Simulation summary

Boltzmann equation in r²SCAN+rVV10 run on ZrGe2O6 in P42/mnm, temperature: 300 finished: BTE-calculated mean phonon thermal conductivity κ_ph at 300 K using the r²SCAN functional = 9.76 W/m·K, lattice contribution to the thermal conductivity along the least conducting axis at 300 K, calculated by solving the BTE with the r²SCAN functional = 9.10 W/m·K, highest-to-lowest directional ratio of lattice thermal conductivity κ_l at 300 K obtained by solving the BTE with r2SCAN force constants = 1.22, r2SCAN Boltzmann-equation mean phonon linewidth relative to frequency at 300 K = 2.20 %, relative coherence contribution to the lattice thermal conductivity at 300 K (BTE, r2SCAN) = 8.00 %
Boltzmann equation in r²SCAN run on CuHg2InSe4 in I-42m, temperature: 300 (remark: without scattering by electrons) finished: BTE-calculated mean phonon thermal conductivity κ_ph at 300 K using the r²SCAN functional = 1.22 W/m·K, lattice contribution to the thermal conductivity along the least conducting axis at 300 K, calculated by solving the BTE with the r²SCAN functional = 0.94 W/m·K, highest-to-lowest directional ratio of lattice thermal conductivity κ_l at 300 K obtained by solving the BTE with r2SCAN force constants = 1.46
Boltzmann equation in r²SCAN run on TlLaF₄ in Pnma, no. 62, temperature: 300 finished: BTE-calculated mean phonon thermal conductivity κ_ph at 300 K using the r²SCAN functional = 0.95 W/m·K, lattice contribution to the thermal conductivity along the least conducting axis at 300 K, calculated by solving the BTE with the r²SCAN functional = 0.60 W/m·K, highest-to-lowest directional ratio of lattice thermal conductivity κ_l at 300 K obtained by solving the BTE with r2SCAN force constants = 2.19, r2SCAN Boltzmann-equation mean phonon linewidth relative to frequency at 300 K = 6.29 %, relative coherence contribution to the lattice thermal conductivity at 300 K (BTE, r2SCAN) = 35.70 %
Boltzmann equation in r²SCAN run on MgBe₂Te₃ in Cmc2₁, no. 36, temperature: 300 finished: BTE-calculated mean phonon thermal conductivity κ_ph at 300 K using the r²SCAN functional = 17.07 W/m·K, r2SCAN phonon thermal conductivity κ_ph in the direction of poorest heat conduction at 300 K = 15.6 W/m·K, highest-to-lowest directional ratio of lattice thermal conductivity κ_l at 300 K obtained by solving the BTE with r2SCAN force constants = 1.18, r2SCAN Boltzmann-equation mean phonon linewidth relative to frequency at 300 K = 0.56 %, relative coherence contribution to the lattice thermal conductivity at 300 K (BTE, r2SCAN) = 0.47 %
Boltzmann equation in r²SCAN+rVV10 run on MgCdZn₂Te₄ in I-4, no. 82, temperature: 300 finished: BTE-calculated mean phonon thermal conductivity κ_ph at 300 K using the r²SCAN functional = 6.66 W/m·K, lattice contribution to the thermal conductivity along the least conducting axis at 300 K, calculated by solving the BTE with the r²SCAN functional = 6.46 W/m·K, highest-to-lowest directional ratio of lattice thermal conductivity κ_l at 300 K obtained by solving the BTE with r2SCAN force constants = 1.04, r2SCAN Boltzmann-equation mean phonon linewidth relative to frequency at 300 K = 1.15 %, relative coherence contribution to the lattice thermal conductivity at 300 K (BTE, r2SCAN) = 1.12 %
Boltzmann equation in r²SCAN+rVV10 run on Ge₅Te₆ in P-3m1, no. 164, temperature: 300, grain: 20 (remark: without scattering by electrons; metallic, and in good metals electrons carry most of the heat; the lattice part leaves out scattering by electrons, so may be too high) finished: BTE-calculated mean phonon thermal conductivity κ_ph at 300 K using the r²SCAN functional = 1.71 W/m·K, r²SCAN+rVV10 κ_l,avg at T = 300 K and grain size d = 20 nm = 1.16 W/m·K
Boltzmann equation in r²SCAN run on AlTa₂O₆ in P2₁/c, no. 14, temperature: 300 finished: BTE-calculated mean phonon thermal conductivity κ_ph at 300 K using the r²SCAN functional = 8.69 W/m·K, lattice contribution to the thermal conductivity along the least conducting axis at 300 K, calculated by solving the BTE with the r²SCAN functional = 8.48 W/m·K, highest-to-lowest directional ratio of lattice thermal conductivity κ_l at 300 K obtained by solving the BTE with r2SCAN force constants = 1.05, average frequency-normalised phonon broadening at 300 K at the r2SCAN level = 1.5 %, relative coherence contribution to the lattice thermal conductivity at 300 K (BTE, r2SCAN) = 7.36 %
Boltzmann equation in r²SCAN run on Y₂MnFeO₆ in P2₁/c, no. 14, temperature: 300 (remark: without scattering by spins) finished: BTE-calculated mean phonon thermal conductivity κ_ph at 300 K using the r²SCAN functional = 5.38 W/m·K, lattice contribution to the thermal conductivity along the least conducting axis at 300 K, calculated by solving the BTE with the r²SCAN functional = 4.91 W/m·K, highest-to-lowest directional ratio of lattice thermal conductivity κ_l at 300 K obtained by solving the BTE with r2SCAN force constants = 1.15
Boltzmann equation in r²SCAN run on ZnAl₂GeN₄ in Pmn2₁, no. 31, temperature: 300 finished: BTE-calculated mean phonon thermal conductivity κ_ph at 300 K using the r²SCAN functional = 70.17 W/m·K, lattice contribution to the thermal conductivity along the least conducting axis at 300 K, calculated by solving the BTE with the r²SCAN functional = 63.19 W/m·K, highest-to-lowest directional ratio of lattice thermal conductivity κ_l at 300 K obtained by solving the BTE with r2SCAN force constants = 1.17, r2SCAN Boltzmann-equation mean phonon linewidth relative to frequency at 300 K = 0.44 %, relative coherence contribution to the lattice thermal conductivity at 300 K (BTE, r2SCAN) = 0.21 %
Boltzmann equation in r²SCAN+rVV10 run on BaIn₄Se₇ in Pc, no. 7, temperature: 300 finished: BTE-calculated mean phonon thermal conductivity κ_ph at 300 K using the r²SCAN functional = 0.37 W/m·K, lattice contribution to the thermal conductivity along the least conducting axis at 300 K, calculated by solving the BTE with the r²SCAN functional = 0.29 W/m·K, highest-to-lowest directional ratio of lattice thermal conductivity κ_l at 300 K obtained by solving the BTE with r2SCAN force constants = 1.86, r2SCAN Boltzmann-equation mean phonon linewidth relative to frequency at 300 K = 4.00 %, relative coherence contribution to the lattice thermal conductivity at 300 K (BTE, r2SCAN) = 37.58 %
Boltzmann equation in r²SCAN run on ZnAlAsSe in R3m, no. 160 finished: BTE-calculated mean phonon thermal conductivity κ_ph at 300 K using the r²SCAN functional = 18.25 W/m·K, lattice contribution to the thermal conductivity along the least conducting axis at 300 K, calculated by solving the BTE with the r²SCAN functional = 16.26 W/m·K, highest-to-lowest directional ratio of lattice thermal conductivity κ_l at 300 K obtained by solving the BTE with r2SCAN force constants = 1.18, r2SCAN Boltzmann-equation mean phonon linewidth relative to frequency at 300 K = 0.68 %, relative coherence contribution to the lattice thermal conductivity at 300 K (BTE, r2SCAN) = 0.30 %
Boltzmann equation in r²SCAN+D4 run on Bi₁₀Te₃ in R-3m, no. 166 (remark: without scattering by electrons; metallic, and in good metals electrons carry most of the heat; the lattice part leaves out scattering by electrons, so may be too high) finished: BTE-calculated mean phonon thermal conductivity κ_ph at 300 K using the r²SCAN functional = 1.54 W/m·K
Boltzmann equation in r²SCAN run on In₂Se₂S in P6₁, no. 169, temperature: 300 finished: BTE-calculated mean phonon thermal conductivity κ_ph at 300 K using the r²SCAN functional = 1.31 W/m·K, r2SCAN phonon thermal conductivity κ_ph in the direction of poorest heat conduction at 300 K = 1.27 W/m·K, lattice thermal conductivity anisotropy κ_max/κ_min at 300 K (r2SCAN) = 1.1, average frequency-normalised phonon broadening at 300 K at the r2SCAN level = 3.1 %, relative coherence contribution to the lattice thermal conductivity at 300 K (BTE, r2SCAN) = 12.33 %
Boltzmann equation in r²SCAN run on alpha-strontium disilicide, temperature: 300 (remark: without scattering by electrons) finished: BTE-calculated mean phonon thermal conductivity κ_ph at 300 K using the r²SCAN functional = 3.09 W/m·K, lattice contribution to the thermal conductivity along the least conducting axis at 300 K, calculated by solving the BTE with the r²SCAN functional = 3.09 W/m·K, highest-to-lowest directional ratio of lattice thermal conductivity κ_l at 300 K obtained by solving the BTE with r2SCAN force constants = 1.00; vs measured: thermal conductivity = 5.1 W/(m K) (polycrystal, 295 K, less the electrons' part, heat-pulse method)
Boltzmann equation in r²SCAN run on zinc-blende beryllium telluride, temperature: 300 finished: BTE-calculated mean phonon thermal conductivity κ_ph at 300 K using the r²SCAN functional = 77.62 W/m·K, lattice contribution to the thermal conductivity along the least conducting axis at 300 K, calculated by solving the BTE with the r²SCAN functional = 77.62 W/m·K, highest-to-lowest directional ratio of lattice thermal conductivity κ_l at 300 K obtained by solving the BTE with r2SCAN force constants = 1.00, average frequency-normalised phonon broadening at 300 K at the r2SCAN level = 0.2 %, relative coherence contribution to the lattice thermal conductivity at 300 K (BTE, r2SCAN) = 0.23 %
Boltzmann equation in r²SCAN run on MgBe₂Se₃ in Cmc2₁, no. 36, temperature: 300 finished: BTE-calculated mean phonon thermal conductivity κ_ph at 300 K using the r²SCAN functional = 19.98 W/m·K, r2SCAN phonon thermal conductivity κ_ph in the direction of poorest heat conduction at 300 K = 18.3 W/m·K, highest-to-lowest directional ratio of lattice thermal conductivity κ_l at 300 K obtained by solving the BTE with r2SCAN force constants = 1.14, r2SCAN Boltzmann-equation mean phonon linewidth relative to frequency at 300 K = 0.57 %, relative coherence contribution to the lattice thermal conductivity at 300 K (BTE, r2SCAN) = 0.60 %